Computed values

When TlGaO2 [R32] is calculated with DFT-r2SCAN, the cell volume per atom is 15.6 Å^3/atom.
We ran r2SCAN+rVV10 with independent particles and r2SCAN+rVV10's gap, at long wavelengths on CdSnAsP [I212121] and found that its long-wavelength birefringence in the independent-particle approximation is 0.071 and its long-wavelength refractive index (IPA) is 3.57.
When BaAu2P4 [Fddd] is calculated with r2SCAN+rVV10, the cell volume per atom is 23.4 Å^3/atom. Experiment gives it a volume of 22.54 Å³/atom (293 K, diffraction).
When BiO3Sb [P2_1/m, no. 11] is calculated with r2SCAN+rVV10, the theoretical E_g (direct) is 2.91 eV.